Computed values

Measurements on ZnO (P63mc) find a volume of 11.80 Å³/atom (diffraction).
Q: What does r2SCAN give for ZnO (F-43m)?
A: The V/N is 11.8 Å³/atom.

When LaBO3 (Pnma) is measured, the volume is 12.39 Å³/atom (296 K, diffraction).
Q: What does HSE06 give for LaBO3 (Pnma)?
A: The V/N is 12.4 Å³/atom.

Task: estimate the r2SCAN+U result for MoGdSr2O6 (P21/c).
Answer: V/N 14.2 Å³/atom

Q: What does r2SCANh give for Hg2AgBS4 (Pmn21)?
A: The V/N is 20.7 Å³/atom.

Task: estimate the optB86b-vdW result for Zr2Mg (R-3m).
Answer: V/N 23.0 Å³/atom

Q: What does HSE06+D3 give for Bi2CaO4 (C2/m)?
A: The V/N is 16.4 Å³/atom.

Q: What does r2SCAN give for In2Ag5Cl12 (C2/m)?
A: The V/N is 24.6 Å³/atom.

Q: What does r2SCAN+rVV10 give for Mg2CdSeS2 (P3m1)?
A: The V/N is 19.2 Å³/atom.